Calculated properties

U2Ir2Sn [P4/mbm, #127]; PBEsol; near-Fermi-level density of states (DOS, window half-width ≈ 0.2 eV): 2.063 states/eV per atom; electron spin polarization in an energy window around EF: 63.53 %; largest local magnetic moment (spin contribution): 0.858 Bohr magnetons
Nb3Au [P4/nmm, #129], on the lattice of Nb3Cu; r2SCAN; near-Fermi-level density of states (DOS, window half-width ≈ 0.2 eV): 0.775 states/eV per atom
V2IrRh [Cmmm, #65], +3.6% shear strain between [100] and [001]; HSE06; near-Fermi-level density of states (DOS, window half-width ≈ 0.2 eV): 0.227 states/eV per atom
TiNi3SiGe [P-6m2, #187], at 2 GPa; r2SCAN; near-Fermi-level density of states (DOS, window half-width ≈ 0.2 eV): 0.656 states/eV per atom
AgPd2Zn [P4/mmm], started as Cmmm; rMS-RPBEl; near-Fermi-level density of states (DOS, window half-width ≈ 0.2 eV): 0.191 states/eV per atom; ⟨vF⟩: 7.670 10⁵ m/s; energy per atom referenced to the Fm-3m structure: 9.17 meV per atom
Pt5Ag [P-62m]; optB88-vdW; near-Fermi-level density of states (DOS, window half-width ≈ 0.2 eV): 1.694 states/eV per atom
Mo2CrMn3 [R-3m, #166]; LDA; near-Fermi-level density of states (DOS, window half-width ≈ 0.2 eV): 1.459 states/eV per atom
KZr3O6 [Cm, #8]; SCAN; near-Fermi-level density of states (DOS, window half-width ≈ 0.2 eV): 0.461 states/eV per atom
SrMnNiAs2 [I-4m2, #119]; HSE06 (remark: doubtful); near-Fermi-level density of states (DOS, window half-width ≈ 0.2 eV): 0.259 states/eV per atom; electron spin polarization in an energy window around EF: 68.24 %; largest local magnetic moment (spin contribution): 3.881 Bohr magnetons
ScPt6Zn [P4/mmm, #123]; HSEsol; near-Fermi-level density of states (DOS, window half-width ≈ 0.2 eV): 0.559 states/eV per atom; G_VRH: 98.54 GPa; Hill Young's modulus EH: 261.0 GPa; single-crystal elastic constant C11: 340.2 GPa; single-crystal elastic constant C12: 195.7 GPa; single-crystal elastic constant C13: 205.4 GPa
MoRu6 [C2/m, #12], -2.4% biaxial strain in the (001) plane; LDA; near-Fermi-level density of states (DOS, window half-width ≈ 0.2 eV): 1.028 states/eV per atom
Mn2IrCo2PdGa2 [P-4m2, #115], -1.2% biaxial strain in the (001) plane; BEEF-vdW; near-Fermi-level density of states (DOS, window half-width ≈ 0.2 eV): 0.334 states/eV per atom; electron spin polarization in an energy window around EF: 66.86 %; largest local magnetic moment (spin contribution): 3.302 Bohr magnetons
PuSb [Fm-3m, #225], +1.5% biaxial strain in the (001) plane; mBEEF; near-Fermi-level density of states (DOS, window half-width ≈ 0.2 eV): 3.218 states/eV per atom; ⟨vF⟩: 0.821 10⁵ m/s; electron spin polarization in an energy window around EF: 95.79 %; largest local magnetic moment (spin contribution): 5.201 Bohr magnetons; E_strain: 6.017 meV per atom; average in-plane stress (tensile positive): 2.095 GPa [experiment: PuSb (Fm-3m): ordered moment = 0.75 μB (for Pu, at a low temperature, by neutron diffraction, on a single crystal)]
Ta3Pt4Cu [Pmmm, #47]; TASK; near-Fermi-level density of states (DOS, window half-width ≈ 0.2 eV): 0.503 states/eV per atom
Au4MnTe4 [I-42m, #121]; AM05; near-Fermi-level density of states (DOS, window half-width ≈ 0.2 eV): 0.442 states/eV per atom; electron spin polarization in an energy window around EF: 27.06 %; largest local magnetic moment (spin contribution): 3.989 Bohr magnetons
Co2S [Cmcm, #63]; LDA; near-Fermi-level density of states (DOS, window half-width ≈ 0.2 eV): 0.932 states/eV per atom
Fe6GaCd [P4/mmm, #123]; r2SCAN; near-Fermi-level density of states (DOS, window half-width ≈ 0.2 eV): 0.633 states/eV per atom; electron spin polarization in an energy window around EF: -55.56 %; largest local magnetic moment (spin contribution): 2.790 Bohr magnetons
cubic BaPbO3; PBEsol+SOC; near-Fermi-level density of states (DOS, window half-width ≈ 0.2 eV): 0.406 states/eV per atom
AgAuNiSn [P3m1, #156], at 2.5 GPa; HSEsol; near-Fermi-level density of states (DOS, window half-width ≈ 0.2 eV): 0.258 states/eV per atom; ⟨vF⟩: 5.819 10⁵ m/s
Ru7Pt [Fmm2, #42], -1% uniaxial strain along [010]; r2SCAN; near-Fermi-level density of states (DOS, window half-width ≈ 0.2 eV): 0.837 states/eV per atom; E_strain: 2.697 meV per atom; uniaxial normal stress (compression negative): -6.017 GPa
Hf5Te4 [I4/m], -0.5% biaxial strain in the (001) plane; BLYP; near-Fermi-level density of states (DOS, window half-width ≈ 0.2 eV): 0.551 states/eV per atom
V7Fe [I4/mmm, #139]; LDA (VWN); near-Fermi-level density of states (DOS, window half-width ≈ 0.2 eV): 1.117 states/eV per atom
δ′-Ti2N, +0.75% biaxial strain in the (110) plane; LDA; near-Fermi-level density of states (DOS, window half-width ≈ 0.2 eV): 0.425 states/eV per atom
AgCo4Ni3 [P3m1, #156], -0.75% biaxial strain in the (0001) plane; HSE06 (remark: doubtful: the run may have ended in a false, metastable or unconverged electronic or spin state); near-Fermi-level density of states (DOS, window half-width ≈ 0.2 eV): 0.251 states/eV per atom; electron spin polarization in an energy window around EF: -17.19 %; largest local magnetic moment (spin contribution): 2.152 Bohr magnetons
NbV5 [P-3m1, #164], -2% uniaxial strain along [0001]; r2SCAN; near-Fermi-level density of states (DOS, window half-width ≈ 0.2 eV): 1.508 states/eV per atom; E_strain: 1.442 meV per atom; uniaxial normal stress (compression negative): -1.689 GPa
TiMo6Cr [Cmmm]; optB88-vdW; near-Fermi-level density of states (DOS, window half-width ≈ 0.2 eV): 0.529 states/eV per atom
CsCl-type ScAs [Pm-3m, #221]; rSCAN; near-Fermi-level density of states (DOS, window half-width ≈ 0.2 eV): 0.619 states/eV per atom
Sc4Ir3Pd [Cmmm, #65]; AM05; near-Fermi-level density of states (DOS, window half-width ≈ 0.2 eV): 0.368 states/eV per atom
V4Zn4Co [I4/mmm]; LDA; near-Fermi-level density of states (DOS, window half-width ≈ 0.2 eV): 0.702 states/eV per atom
ZnInN [P4/nmm, #129]; HSE06; near-Fermi-level density of states (DOS, window half-width ≈ 0.2 eV): 0.259 states/eV per atom
Ti2NiSi2 [P4/mbm]; HSE06; near-Fermi-level density of states (DOS, window half-width ≈ 0.2 eV): 0.349 states/eV per atom; G_VRH: 113.5 GPa; Hill Young's modulus EH: 280.5 GPa; single-crystal elastic constant C11: 308.9 GPa; single-crystal elastic constant C12: 97.61 GPa; single-crystal elastic constant C13: 129.1 GPa
IrNiCu2 [C2/m, #12]; r2SCAN; near-Fermi-level density of states (DOS, window half-width ≈ 0.2 eV): 0.900 states/eV per atom; ⟨vF⟩: 3.050 10⁵ m/s